First-principles data

| Crystal | Symmetry | Case | Method | Result | measured |
|---|---|---|---|---|---|
| LaKAs | Imm2, No. 44 | at 4 GPa | DFT (r2SCAN) | average DOS within approximately ±0.2 eV of the Fermi level 0.486 states/eV per atom | - |
| VC | P-6m2, No. 187 | - | DFT (PBEsol) | average DOS within approximately ±0.2 eV of the Fermi level 0.853 states/eV per atom; mean Fermi velocity ⟨v_F⟩ 2.606 10⁵ m/s; spin polarization near the Fermi level -12.76 %; Hill shear modulus 149.7 GPa; E_Hill 383.6 GPa; C11 474.8 GPa | VC (Fm-3m): shear modulus 157 GPa (298 K), Young's modulus 430 GPa (polycrystal, ultrasonic) |
| YAgCuSn | F-43m | - | HSE12s | average DOS within approximately ±0.2 eV of the Fermi level 0.249 states/eV per atom | - |
| CaSb2RuO6 | R3 | -3% uniaxial strain along [0001] | OFR2 | average DOS within approximately ±0.2 eV of the Fermi level 0.401 states/eV per atom; spin polarization near the Fermi level -96.99 %; largest on-site spin moment 1.293 μB | - |
| Sc2Rh4PbAl | P4/mmm | - | vdW-DF3-opt1 | average DOS within approximately ±0.2 eV of the Fermi level 0.301 states/eV per atom | - |
| PbPt2SrGe | P4/nmm, No. 129 | - | HSE12s+SOC | average DOS within approximately ±0.2 eV of the Fermi level 0.387 states/eV per atom | - |
| Ga4AgNi | P4/mmm, No. 123 | - | DFT (PBEsol) | average DOS within approximately ±0.2 eV of the Fermi level 0.353 states/eV per atom | - |
| GaAl2P2As | I4mm, No. 107 | - | PBEsol+D3 | average DOS within approximately ±0.2 eV of the Fermi level 0.435 states/eV per atom | - |